Simulation summary

rhombohedral sodium yttrium sulfide in R3̄m, (112̄0) facet, t_film = 9.8 Å by r2SCAN → γ_surf 0.98 J/m2
Janus PtSSe in P3m1, sheet, 2 layers by MS2 (remark: doubtful) → valence band maximum below the vacuum level 5.89 eV
trigonal BaSr₂ZrTi₂O₉ in P3̄m1 by PBEsol → CBM effective mass 0.58 m_0
monoclinic Pt₃S₂Se₄ in Cm, (010) facet, t_film = 5.6 Å by PBE → WF 5.37 eV
rhombohedral BiSbSTe₂ in R3m, ultrathin sheet, number of layers: 3 by PBEsol+D3(BJ) (remark: doubtful) → electron affinity (EA) 3.89 eV
rhombohedral Ag₂GeWSe₆ in R3, neutral W-on-Ag antisite (W_Ag) (site 1 of 2), supercell size: 30 atoms, reference: pure elements by PBE (remark: doubtful: it includes the strain energy of another functional's geometry) → defect formation enthalpy ΔH_f 0.40 eV
monoclinic ordered Mg₀.₂₅Cd₀.₇₅O in Cm, (010) facet, t_film = 8.9 Å by HSE06 → valence band maximum below the vacuum level 6.58 eV
orthorhombic vanadium(III) oxychloride in Pmmn, +1.5% biaxial strain in the (001) plane by r2SCAN+D3(BJ) → largest local magnetic moment (spin contribution) 1.543 μB [measured: unstrained VOCl (Pmmn): ordered moment 1.3 μB (for V, 2 K, neutron powder diffraction)]
CsCl-type MnV, (110) facet, t_film = 8.0 Å by PBEsol (remark: doubtful) → mean nearest-neighbour distance 2.396 angstrom, height difference between the highest and lowest nuclei in the film 6.010 angstrom, minimum distance between any two atoms 2.341 angstrom
filled skutterudite LaFe₄P₁₂, neutral vacancy on the Fe sublattice (V_Fe), supercell size: 34 atoms, reference: pure elements by MACE-MPA-0 (machine-learned potential) → defect formation enthalpy ΔH_f 3.90 eV
rhombohedral ordered Na₀.₅Li₀.₅TaO₃ in R3, Hf substituting for Ta (Hf_Ta) (site 2 of 2), 1-in-8 replacement by PBE (remark: doubtful) → total spin moment per cell 1 μB
C in Fd-3m, O substituting for C, 1 in 32 by PBE → computed maximum bandgap in the neighbourhood of the Fermi energy 1.534 eV, computed energy gap between occupied and unoccupied states 1.109 eV [measured: undoped C (diamond, Fd-3m): band gap 5.48 eV (0 K)]